First-principles data

1. monoclinic Al2CoNi (P2/m), +0.75% biaxial strain in the (010) plane: MACE-MPA-0 (machine-learned potential) volume 12 Å³ per atom
2. mitrofanovite Pt3Te4: rev-vdW-DF2 volume 24 Å³ per atom [expt.: volume = 23.21 Å³/atom (diffraction)]
3. monoclinic HfO8Si3 (P2/m): r2SCAN meta-GGA volume 9 Å³ per atom
4. orthorhombic AlAs3GaIn (Pmm2): DFT (PBEsol) volume 25 Å³ per atom
5. willemite-II silicon nitride, +1.6% uniaxial strain along [001]: PET-MAD-S 1.6+D3(BJ) (machine-learned potential) volume 10 Å³ per atom [expt.: unstrained Si3N4 (P63/m): volume = 10.39 Å³/atom (150 K, diffraction)]
6. tetragonal Ca2GeN4Ti (I-4): PET-OMAD-S+D3(BJ) (machine-learned potential) (remark: doubtful: the cell's symmetry or starting geometry may have kept it from a lower structure) volume 13 Å³ per atom
7. CsCl-type MgPd: DFT (PBE) volume 17 Å³ per atom [expt.: volume = 15.78 Å³/atom (diffraction)]
8. orthorhombic tantalum iridium telluride (TaIrTe4) (Pmn21), -1% biaxial strain in the (001) plane: MACE-MPA-0+D3(BJ) (machine-learned potential) volume 25 Å³ per atom
9. tetragonal Al2GaInSb4 (P-4m2): PET-MAD-S 1.6 (machine-learned potential) volume 31 Å³ per atom
10. indium antimonide (InSb): DFT (PBE) volume 37 Å³ per atom [expt.: volume = 33.85 Å³/atom (diffraction)]
11. PdTi austenite: EAM (force field) volume 17 Å³ per atom [expt.: volume = 16.08 Å³/atom (diffraction)]
12. IrCo (R-3m), +0.8% uniaxial strain along [11-20]: DFT (PBE) (remark: not the ground state) volume 13 Å³ per atom
13. AlCu (P-6m2), +1.6% biaxial strain in the (0001) plane: vdW-DF2 volume 15 Å³ per atom [expt.: unstrained AlCu (C2/m): volume = 14.03 Å³/atom (diffraction)]
14. tetragonal LaPt4Si4Y (P4mm): DFT (PBE) volume 18 Å³ per atom
15. orthorhombic CdSTe4Zn4 (Imm2): MACE-MPA-0+D3(BJ) (machine-learned potential) volume 28 Å³ per atom
16. TiCuAl4 (Amm2), +1% biaxial strain in the (001) plane: EAM (force field) volume 16 Å³ per atom
17. orthorhombic Ge2NbSi2Ti3 (Pmmm), -2% uniaxial strain along [001]: DFT (PBEsol) volume 15 Å³ per atom
18. MnNi2Cu (Cmmm): MACE-MPA-0 (machine-learned potential) (remark: not the ground state) volume 12 Å³ per atom
19. orthorhombic Cr2SeTe (Pmn21), +1.6% uniaxial strain along [100]: DFT (PBEsol) volume 19 Å³ per atom
20. cubic BIn3P4 (P-43m), at 2 GPa: DFT (PBEsol) volume 21 Å³ per atom
21. tetragonal O6Pb2SnTi (P4mm), +1% biaxial strain in the (001) plane: DFT (PBEsol) volume 13 Å³ per atom
22. tetragonal Hf2O8TiZr (P-42m), +0.75% uniaxial strain along [100]: PET-OMAD-S (machine-learned potential) volume 11 Å³ per atom
23. orthorhombic CdSSeZn (Pmm2), -2% biaxial strain in the (001) plane: MACE-MPA-0 (machine-learned potential) volume 24 Å³ per atom
24. orthorhombic CaCoOS (Pmmm): MACE-MPA-0 (machine-learned potential) (remark: doubtful: it relaxed to a cell whose proportions differ from the given one's by over 8%) volume 17 Å³ per atom